orthorhombic CrO₈TeY₂ [#65] was studied in DFT-PBEsol, where its volume equals 12.6 Å³ per atom.
In the lab, BaZrO3 (Pm-3m) shows a volume of 14.73 Å³/atom (diffraction). tetragonal barium zirconium oxide (BaZrO₃) [#140] was studied in PET-MAD-S 1.6 (machine-learned potential), where its volume equals 14.8 Å³ per atom.
Within PET-OMat-S (machine-learned potential), tetragonal Ti₂Ag₃ intermetallic [#139] (5 GPa) is found to have a volume of 16.8 Å³ per atom.
Hf4CoNi3Si4 [Pm] was studied in MACE-MPA-0 (machine-learned potential), where its volume equals 14.7 Å³ per atom.
hexagonal AlGa₂N₂P [#186] (-1.5% uniaxial deformation along [11̄00]) was studied in rev-vdW-DF2, where its volume equals 14.1 Å³ per atom.
tetragonal Au₂In₄Sn intermetallic [#107] was studied in DFT-PBEsol, where its volume equals 22.6 Å³ per atom.
Within DFT-r2SCAN, orthorhombic Ge₃Se₃SnTe [#38] (+1% equibiaxial strain in (100)) is found to have a volume of 25.6 Å³ per atom.
Within DFT-PBEsol, orthorhombic manganese iron silicide (MnFe₂Si₃) [#65] is found to have a volume of 12.9 Å³ per atom.
Within DFT-r2SCAN, BaVO2H [P4/mmm] is found to have a volume of 12.5 Å³ per atom.
Within r2SCAN+rVV10, tetragonal NbRu₃ intermetallic [#139] (-3.6% uniaxial deformation along [001]) is found to have a volume of 14.4 Å³ per atom.
Within rev-vdW-DF2, tetragonal Bi₂OS₂ [#129] (2 GPa) is found to have a volume of 21.3 Å³ per atom.
Experimentally, LaCuO3 (P4/mmm) at ambient pressure has a volume of 11.59 Å³/atom (diffraction). LaCuO3 [Pm-3m] (at 4 GPa) was studied in DFT-PBEsol, where its volume equals 10.9 Å³ per atom.
Within DFT-PBEsol, cubic titanium scandium oxide (TiScO₃) [#221] is found to have a volume of 11.0 Å³ per atom.
In the lab, GeO4Zr (I41/a) shows a volume of 10.41 Å³/atom (diffraction). orthorhombic GeO₄Zr [#65] was studied in SevenNet-0 (machine-learned potential), where its volume equals 11.5 Å³ per atom.
Experiment gives C28H22O2S4 (P21/c) at ambient pressure a volume of 10.96 Å³/atom (173 K, diffraction). C28H22O2S4 [P21/c] (at 3 GPa) was studied in DFT (LDA), where its volume equals 8.7 Å³ per atom.
Within rigid-ion Morse (force field), SrCaZr2O6 [Pmn21] is found to have a volume of 13.5 Å³ per atom.
Within DFT-PBEsol, tetragonal Fe₂Ni₉Sn intermetallic [#123] is found to have a volume of 11.2 Å³ per atom.
Measurements on Al4CO4 (Cmc21) find a volume of 12.46 Å³/atom (diffraction). orthorhombic Al₄CO₄ [#36] was studied in MACE-MPA-0 (machine-learned potential), where its volume equals 12.6 Å³ per atom.
Within PET-OMAD-S (machine-learned potential), ZrNiGe [Pnma] (+1% uniaxial strain along [100]) is found to have a volume of 15.3 Å³ per atom.
Within MACE-MPA-0 (machine-learned potential), anti-K2NiF4-type Bi₂Ca₄O is found to have a volume of 27.4 Å³ per atom.
Within PET-OMat-S (machine-learned potential), orthorhombic zinc indium tin phosphide (ZnIn₂SnP₄) [#42] is found to have a volume of 24.8 Å³ per atom.
rhombohedral HgMg₃Se₃Te [#160] was studied in DFT-r2SCAN, where its volume equals 28.7 Å³ per atom.
Within WC, tetragonal scandium telluride (ScTe₄) [#124] is found to have a volume of 29.8 Å³ per atom.
Ti4Si5Ge3 [Cm] was studied in DFT-PBEsol, where its volume equals 14.6 Å³ per atom.